cubic antiperovskite Ca₃GeO (Pm3̄m), substitutional arsenic impurity at the oxygen site, site fraction 1/7 by rev-vdW-DF2 (remark: doubtful: it includes the strain energy of another functional's geometry) -> energy of substitution 7.11 eV
Si (P43212) by r²SCAN -> V/N 18.3 Å^3/atom; vs lab value: Si (Fd-3m): volume = 20.02 Å³/atom (298 K, diffraction)
Co3Pt (I4/mmm), (100) surface, 9.0 Å film by HSEsol (remark: doubtful: the cells may be in different spin or electronic states, so their differences needn't come from the stated change) -> D(E) averaged from about 0.2 eV below to about 0.2 eV above EF 0.256 states/eV per atom, near-EF spin polarization -13.57 %, maximum atom-resolved spin moment 2.299 Bohr magnetons
AgCu2GaS4 (I-42m), Cl substituting for S, 1 in 16 by MACE-MPA-0 (machine-learned potential) -> energy of substitution -0.96 eV
tin bismuth telluride Sn₄BiTe₅ (I4/m), substitutional iodine impurity at the tellurium site (next to 1 Bi and 5 Sn), site fraction 1/15 by HSE -> energy of substitution 0.50 eV
Al8Ge (I4/mmm) by rMS-RPBEl (remark: doubtful) -> D(E) averaged from about 0.4 eV below to about 0.4 eV above EF 0.436 states/eV per atom
Ta4Ga2C, (100) film, about 7 Å thick (on the ordered crystal's own axes) by rMS-RPBEl -> computed E_gap 0.00 eV
hafnium zirconium niobium nitride HfZr₃NbN₅ (I4mm), neutral carbon at an interstitial site, 50-atom supercell, referenced to the pure elements by HSE (remark: doubtful: it includes the strain energy of another functional's geometry) -> formation enthalpy 5.66 eV
2H-niobium(IV) selenide, substitutional scandium impurity at the niobium site, 25% Sc-doped by r2SCAN+D3(BJ) -> D(E) averaged from about 0.4 eV below to about 0.4 eV above EF 0.747 states/eV per atom
RbNbAsO₅Cl(100) slab (P4/nmm), 13.4 Å thin film by r²SCAN -> surface energy per unit area 0.46 J m⁻²
Co-Pd-Ni compound Co₂Pd₂Ni₃ (R3m), (112̄0)-oriented surface, 6.4 Å thin film by r²SCAN -> surface energy per unit area 1.87 J m⁻²
Mn-Ru-Ni-Al compound MnRuNiAl (F4̄3m), (110)-oriented surface, 4.1 Å thin film by r²SCAN -> surface energy per unit area 2.21 J m⁻²